DFT results

PdNiSi2 (P2_1/m, monoclinic), +2% biaxial strain in the (001) plane by GGA-PBE -> calculated energy band gap 0.0 eV
CdZnSSe (P3m1, trigonal) by HSE -> calculated Eg^dir 1.735 eV [experimental value: Cd0.5Zn0.5S0.5Se0.5 (wurtzite, P63mc): band gap 2.43 eV (film, 300 K, optical transmission)]
InAl2P2As (P3m1, trigonal) by LAK -> calculated Eg^dir 1.865 eV
ScAlO3 (Cm, monoclinic), -2.4% uniaxial strain along [100], other dimensions held by r²SCAN -> average nearest-neighbor distance 1.879 Å, shortest Al–neighbor distance in the first coordination shell 1.777 Å, distance from Al to its farthest first-shell neighbor 2.021 Å
Sn2S3Se (P3m1) by GW (G0W0 from PBE) -> calculated Eg^dir 1.922 eV
CsReN2F2 (C2/c, monoclinic), +2% uniaxial strain along [100] by GGA-PBEsol -> V/N 19 A^3/atom
Ti2Ge2SeS (P4mm, tetragonal) by LDA -> ρ_calc 6.264 g cm⁻³, average nearest-neighbor distance 2.567 Å, unit-cell edge length a 3.496 Å, cell parameter along the c axis 7.634 Å, average of the 9 shortest interatomic distances from the Ti site 2.659 Å
Tl3ClBr2 (P-6m2, hexagonal), +2.4% biaxial strain in the (0001) plane, other dimensions held by GGA-PBE -> frequency of the lowest Γ-point optical mode (negative values denote imaginary frequencies) 12.60 cm^-1
Mn2NiS2Se (P3m1, trigonal), -1% biaxial strain in the (11-20) plane by GGA-PBEsol (remark: doubtful) -> unit-cell edge length a 3.472 Å, cell parameter along the c axis 8.473 Å, ρ_calc 5.800 g cm⁻³, average nearest-neighbor distance 2.389 Å, shortest Ni–neighbor distance in the first coordination shell 2.262 Å, distance from Ni to its farthest first-shell neighbor 2.267 Å
MgZnO2 (Cm), +1.5% uniaxial strain along [100] by LDA -> directional harmonic mean hole mass ⟨1/mh*⟩⁻¹ 0.798 m₀, strain energy 0.994 meV per atom, axial stress under uniaxial loading (tensile positive) 1.875 GPa
Si3Ge3N8 (Cc, monoclinic), +5.4% shear strain between [001] and [010] by r²SCAN+rVV10 -> strain energy 11.96 meV per atom, shear stress σs 6.265 GPa
CdPb5O6, sheet, +1% uniaxial strain in its plane, at right angles to a shortest lattice vector, other dimensions held by PET-MAD-S 1.6 (machine-learned potential) -> strain energy 0.373 meV per atom, uniaxial stress (tension positive) 0.294 N/m
Ag5CuIn2 (Pm) by LAK -> D(E) averaged from about 0.2 eV below to about 0.2 eV above EF 0.301 states/eV per atom
HfZr2TiO8 (Pm), +0.5% uniaxial strain along [001] by GGA-PBE -> calculated energy band gap 3.5 eV
HfZrO4 (Pban, orthorhombic) by GGA-PBEsol -> V/N 11 A^3/atom
SnGe2SiO8 (C2/m, monoclinic), +3% biaxial strain in the (001) plane by LDA -> unit-cell edge length a 8.960 Å, length of lattice vector b 5.998 Å, cell parameter along the c axis 4.300 Å, ρ_calc 6.038 g cm⁻³, average nearest-neighbor distance 1.850 Å, shortest Sn–neighbor distance in the first coordination shell 2.013 Å
MnP-type CrP by GGA-PBEsol -> D(E) averaged from about 0.2 eV below to about 0.2 eV above EF 0.817 states/eV per atom, arithmetic mean of the Voigt and Reuss shear moduli 149.8 GPa, Young's modulus E in the Hill approximation 366.7 GPa
LiCa2Ga (Fm-3m, cubic) by r²SCAN -> bulk modulus 31 GPa
InGa3N4 (Cm, monoclinic) by GGA-PBE -> V/N 13 A^3/atom
K2SeBr6 (Fm-3m), +1% uniaxial strain along [110] by rSCAN (remark: doubtful) -> directional harmonic mean hole mass ⟨1/mh*⟩⁻¹ 1.073 m₀
Sn2Si3Ge5 (I-4m2, tetragonal), -2.4% biaxial strain in the (001) plane by rSCAN -> V/N 23 A^3/atom
WSeTe, sheet, +2.4% biaxial strain in its plane by GGA-PBEsol (remark: doubtful) -> E_vac − E_VBM 5.4 eV
LaScAl2O6 (P4/mmm, tetragonal), at 5 GPa by GGA-PBE -> me* 0.79 m₀
NbSe2, isolated sheet, +2.4% biaxial strain in its plane by r²SCAN -> D(E) averaged from about 0.2 eV below to about 0.2 eV above EF 0.973 states/eV per atom, strain energy 15.15 meV per atom, average in-plane stress σ2D (+ tensile, − compressive) 2.854 N/m